First-principles data

Formula  Symmetry  Case  Functional  Remark  Calculated E_gap [eV]  measured
alpha-calcium fluoride  -  -  hybrid DFT (HSE06)  -  9.49  band gap = 12.0 eV (approximate value)
tetragonal ordered CdS0.5Te0.5  P-4m2, tetragonal  -  hybrid DFT (HSE06)  -  1.39  -
rhombohedral ZrNbC  R3m, rhombohedral  -  AM05  -  0.00  -
zinc-blende ZnSe  -  -  DFT (PBE)  -  1.16  band gap = 2.58 eV (sphalerite, at Γ)
hcp silver  P6_3/mmc, hexagonal  (0001)-plane biaxial strain: +0.5%  DFT (PBE)  -  0.00  unstrained Ag (Fm-3m): band gap = 0 eV (a metal, no gap)
φ-AgIn2  I4/mcm, tetragonal  (001)-plane biaxial strain: +0.5%  DFT (PBEsol)  -  0.00  unstrained AgIn2 (C16, I4/mcm): band gap = 0 eV (a metal, no gap)
trigonal SrZn2P2  P-3m1, trigonal  -  HSE06@PBE  -  1.51  band gap = 1.7 eV (powder, diffuse reflectance)
rhombohedral RuIr  R-3m, rhombohedral  -  DFT (LDA)  -  0.00  -
tetragonal In (indium)  I4/mmm, tetragonal  +3% [100] uniaxial strain  DFT (PBEsol)  -  0.00  unstrained In (I4/mmm): band gap = 0 eV (a metal, no gap)
AlBNSb  R3m  -  DFT (LDA)  -  0.00  -
Mg2Si  Fm-3m  +3% uniaxial strain along [111]  HSEsol  -  0.42  unstrained Mg2Si (Fm-3m): band gap = 0.77 eV (extrapolated to 0 K)
calcite CaCO3  R-3c  -  DFT (LDA)  -  4.91  -
rock-salt SrTe  Fm-3m  at 1 GPa  WC  -  1.49  SrTe (Fm-3m) at ambient pressure: smallest direct gap = 3.6 eV (optical spectroscopy)
KNa3F4  Pm-3m  -  HSE06@PBE  -  7.79  -
tetragonal silver gallium sulfide  -  -  HSE06@PBE  -  2.16  band gap = 2.75 eV (chalcopyrite)
tetragonal SrC2 (strontium carbide)  I4/mmm, tetragonal  cell parameters taken from CaC2  HSE06@PBE  -  2.26  -
wurtzite MgSe  P63mc  -  DFT (PBE)  -  2.57  MgSe (zincblende, F-43m): band gap = 4.0 eV
Sr2NI  R-3m  -  MS2  -  2.07  -
B1 strontium selenide  -  under 2 GPa  DFT (PBE)  -  2.14  SrSe (Fm-3m) at ambient pressure: band gap = 3.81 eV (single crystal, optical spectra)
cubic K2S (potassium sulfide)  Fm-3m, cubic  -  PBE0  -  4.12  -
tetragonal CaWO4 (calcium tungstate)  I4_1/a, tetragonal  -  HSE06@PBE  -  5.86  -
antiperovskite Ca3NSb  -  -  HSE06@PBE  -  1.32  -
defect chalcopyrite cadmium aluminum selenide  I-4, tetragonal  -  PBEsol+D3  -  2.17  band gap = 3.08 eV (13 K, optical energy gap)
trigonal MgGeN2 (magnesium germanium nitride)  P3m1, trigonal  (0001)-plane biaxial strain: -0.75%  AM05  doubtful: the gap is so narrow that the bands may be crossed or inverted  0.10  MgGeN2 (Pna21): band gap = 4.28 eV (film, optical transmittance)
zinc-blende beryllium telluride  -  (001)-plane biaxial strain: +2.25%  HSE06@PBE  -  2.31  unstrained BeTe (F-43m): band gap = 2.8 eV
rhombohedral ordered In0.5Ga0.5N  R-3m, rhombohedral  (0001)-plane biaxial strain: -1%  HSE06@PBE  -  1.68  In0.5Ga0.5N (alloy, wurtzite, P63mc): band gap = 1.75 eV (film, 295 K, optical absorption)
trigonal GaAl2P2As  P3m1, trigonal  (0001)-plane biaxial strain: +1%  PBE0  -  2.88  -
hexagonal Cu3Sn  P6_3/mmc, hexagonal  cell parameters taken from Ni3Sn  DFT (PBEsol)  -  0.00  unstrained Cu3Sn (phase not stated): band gap = 0 eV (a metal, no gap)
cubic KI (potassium iodide)  Fm-3m, cubic  cell parameters taken from RbI  DFT (LDA)  -  3.56  unstrained KI (rocksalt, Fm-3m): band gap = 6.2 eV
trigonal InAlPAs  P3m1, trigonal  (0001)-plane biaxial strain: +2.4%  DFT (PBE)  -  1.08  -
ferroelectric LiNbO3  R3c  -  AM05  -  3.38  band gap = 4.0 eV (approximate)
tetragonal ZrVB2  P4/mmm, tetragonal  cell parameters taken from ZrVC2  DFT (PBEsol)  -  0.00  -